Simulation summary

Crystal & Space group & Case & Functional & Remark & Result & experiment \\
\hline
Zr3Al & Pm-3m & - & phonons alone in r2SCAN, at 300 K & - & mean free path of electrons at 300 K in r2SCAN 4.3 nm & - \\
ordered Hg$_{0.5}$Cd$_{0.5}$CrO$_{4}$ & C2/m & - & r2SCAN+rVV10 & - & change of the mean refractive index with pressure 17.66 10⁻³ per GPa; largest stress-optic coefficient 43.9 per TPa; largest acousto-optic figure of merit for longitudinal sound 39.62 10⁻¹⁵ s³/kg; largest Brillouin figure n⁷p²/ρv 954 10⁻⁹ m² s/kg & - \\
K$_{2}$Au & I4/mcm & - & r2SCAN & - & volume 40.5 Å³ per atom & - \\
CLYC (cesium lithium yttrium chloride) & - & - & r2SCAN+rVV10 & - & lowest optical vibration at Γ 53 cm⁻¹; highest vibration at Γ, with the longitudinal shift 306 cm⁻¹ & - \\
BaCuSbSe$_{3}$ & Ama2 & - & r2SCAN & - & net moment 0.00 μB per atom & - \\
RbBi$_{2}$Br$_{7}$ & P$\bar{1}$ & - & HSE06 & - & calculated band gap 3.70 eV & - \\
Li$_{4}$TaB$_{4}$ & P$\bar{3}$m1 & - & r2SCAN & - & resistivity at 300 K of a square wire 8 nm wide in r2SCAN 18.9 μΩ cm & - \\
gallium(II) selenide (GaSe) & C2/m & - & r2SCAN+rVV10 & - & density 5.00 g/cm³; energy above competing phases 17 meV/atom; cohesive energy 3.53 eV/atom & GaSe (hexagonal, layered): density 5.03 g/cm³ \\
Rb2WO4 & Fd-3m & - & r2SCAN & - & volume 19.7 Å³ per atom & Rb2WO4 (C2/m): volume 20.38 Å³/atom (diffraction) \\
Tb$_{2}$Mg$_{3}$Si$_{3}$O$_{12}$ & Iba2 & - & r2SCAN, of the electrons alone, at long wavelengths & - & refractive index 1.784; birefringence 0.020 & - \\
As$_{2}$O$_{2}$S & Pmn2$_{1}$ & - & r2SCAN+rVV10 & - & highest vibration at Γ, without the longitudinal shift 777 cm⁻¹; strongest Raman line between 120 and 400 cm⁻¹ 374 cm⁻¹; scattering efficiency of the strongest Raman line between 120 and 400 cm⁻¹ 651.0 10⁻⁹ per cm and steradian; scattering efficiency of all the Raman lines between 120 and 400 cm⁻¹, longitudinal ones aside 1516.6 10⁻⁹ per cm and steradian; share of the strongest Raman line between 120 and 400 cm⁻¹ in the spectrum's area 28 % & - \\
K$_{2}$TlAsS$_{3}$ & P2$_{1}$3 & - & G0W0 with spin-orbit coupling & - & calculated band gap 3.65 eV & - \\
LiBa$_{4}$N$_{2}$F$_{3}$ & C2/m & - & r2SCAN & - & energy of formation -2.17 eV per atom & - \\
lautite (CuAsS) & Pnma & - & r2SCAN & - & net moment 0.00 μB per atom & - \\
Rb$_{2}$Mg$_{4}$P$_{3}$ & P$\bar{3}$m1 & - & r2SCAN & - & density 2.25 g/cm³; energy above competing phases 76 meV/atom; cohesive energy 2.73 eV/atom; states at Fermi level 0.19 per eV per atom & - \\
CaCdS2 & R-3m & - & HSE06 & - & calculated band gap 3.37 eV & - \\
BeIBr & Pmm2 & - & r2SCAN+rVV10 & - & net moment 0.00 μB per atom & - \\
PdPtGe$_{2}$Se$_{2}$ & P2$_{1}$ & - & r2SCAN+rVV10 & - & energy of formation -0.54 eV per atom & - \\
Cu$_{3}$S$_{2}$ & P$\bar{4}$2$_{1}$m & wavelength: 633, thickness: 200 & r2SCAN & - & least plasma energy over polarisations 1.89 eV; ratio of the second-greatest to the greatest of the three principal plasma energies 0.97; reflectance at 633 nm 16 %; plasmonic quality −ε1/ε2 at 633 nm 0.00; lightness L* 47; redness a* 4 & - \\
Cs4PdPb2H8 & P-3m1 & - & HSE06 with spin-orbit coupling & - & band gap by HSE06 with spin-orbit coupling 0.33 eV; topological band gap by HSE06 0.33 eV & - \\
Li2SrGe & Pmmn & - & HSE06 & - & density 3.14 g/cm³; energy above competing phases -37 meV/atom & - \\
niobium dioxide chloride (NbO$_{2}$Cl) & P2$_{1}$/m & - & optB86b-vdW & - & calculated band gap 2.50 eV & - \\
Na$_{2}$PbSnF$_{6}$ & R3 & - & r2SCAN & without LO-TO splitting & top optical phonon 383 cm⁻¹ & - \\
YbMg(CO3)2 & R-3 & - & r2SCAN & - & shear modulus 48 GPa; Young's modulus 125 GPa & - \\
Pa$_{2}$SnO$_{6}$ & P$\bar{3}$1m & - & r2SCAN+rVV10 & - & energy of formation -3.11 eV per atom & - \\
Nd$_{3}$ThN$_{4}$ & Pm$\bar{3}$m & - & PBEsol & - & mean linear thermal expansion at 300 K in the full quasi-harmonic approximation by PBEsol 8.9 10⁻⁶/K; share of the other modes' expansion at 300 K that stiffening modes cancel, by PBEsol 0.0 % & - \\
Ti$_{2}$MoB$_{2}$ & Cmmm & - & r2SCAN & - & calculated band gap 0.00 eV & - \\
LaRuBH & P4/nmm & - & PBEsol & - & phonon-limited resistivity at 300 K along the best direction 107.76 μΩ cm; ratio of the highest to the lowest resistivity by direction 4.19; phonon-limited resistivity at 77 K by Ziman's formula 24.52 μΩ cm; rise of the phonon-limited resistivity with temperature at 300 K 0.37 % per K; Drude lifetime of the electrons at 300 K 4.8 fs; plasma energy in PBEsol 2.67 eV & - \\
HB$_{4}$O$_{5}$F$_{3}$ & P1 & - & HSE06 & - & calculated band gap 9.60 eV & - \\
BaCaIrH7 & P3m1 & - & PBE & - & energy of formation -0.56 eV per atom & - \\
Ca$_{3}$SbF$_{4}$ & P4/mmm & - & r2SCAN+rVV10 & - & least plasma energy over polarisations 0.02 eV; share of sunlight that a flat surface absorbs 46 %; plasmonic quality −ε1/ε2 at 633 nm 1.55; reflectance at 633 nm 64 % & - \\
IST (In$_{3}$SbTe$_{2}$) & Immm & - & PBEsol with the coupling to phonons & - & Sommerfeld coefficient γ 5.82 mJ/(mol K²) & - \\